## InZn2As2 (space group I4/mmm)
r2SCAN+SOC results
calculated Eg: 0.00 eV

## La2Zr2O7 (space group Fd-3m), -2% biaxial strain in the (001) plane
DFT-PBEsol results
me*: 0.94 m_0

## PtCo8 (space group I4/mmm)
MEAM (force field) results
compression modulus: 202 GPa

## Y2SrTe4 (space group P2/m)
SCAN results
average volume per atom: 37.0 Å³/atom

## BeMg3S2Se2 (space group R3m), -2.25% biaxial strain in the (10-10) plane
DFT-HSE06 results
lattice parameter c: 38.60 Å
crystallographic density Dx: 2.784 g/cm^3
mean NN distance: 2.331 Å
shortest bond length from Mg to its first coordination sphere: 2.412 Å
largest Mg–ligand distance in the first coordination shell: 2.535 Å
out-of-plane strain normal to (10-10): 7.028 %

## NiMnCoFe3 (space group P4mm)
PET-OMat-S (machine-learned potential) results
remark: without LO-TO splitting
maximum zone-center phonon frequency (no LO-TO splitting): 266 cm⁻¹

## B2AsN (space group R3m)
DFT-PBEsol results
remark: doubtful: the cell is unstable against strain in DFT
VRH shear modulus G: 82.88 GPa
VRH Young's modulus: 217.2 GPa
c11: 261.4 GPa
c12: 170.1 GPa
c13: 88.26 GPa
c33: 529.2 GPa

## Pd3Hf (space group Pm-3m)
DFT-r2SCAN results
average volume per atom: 15.7 Å³/atom
measured: Pd3Hf (P63/mmc): volume = 15.57 Å³/atom (diffraction)

## VAu3 (space group Pm-3m), on the lattice of VRh3
DFT-PBEsol results
total magnetic moment per atom: 0.86 μB/atom

## AuAgV4S8 (space group Cm)
DFT-PBEsol results
calculated Eg: 0.00 eV

## Rh3CaGe2 (space group P6/mmm), under uniaxial strain of -1% in the [0001] direction
DFT-r2SCAN results
E_strain: 1.327 meV/atom
uniaxial normal stress (compression negative): -2.451 GPa

## Zn3N2 (space group Fmmm), under uniaxial strain of -3.6% in the [001] direction
DFT-r2SCAN results
largest Zn–ligand distance in the first coordination shell: 2.221 Å
average transverse strain: 0.977 %

## Mg2Al6N (space group Fm-3m)
DFT-PBEsol results
calculated Eg: 0.00 eV

## La2MgCaO5 (space group Immm)
MACE-MPA-0 (machine-learned potential) results
lowest zone-centre optic mode frequency (negative when imaginary): -162.1 cm⁻¹

## ordered Sn0.25Ge0.75Te (space group R-3m)
DFT-r2SCAN results
average volume per atom: 28.0 Å³/atom

## C5H4N2O3Se2 (space group P-1), under 2 GPa
rVV10 results
average volume per atom: 10.8 Å³/atom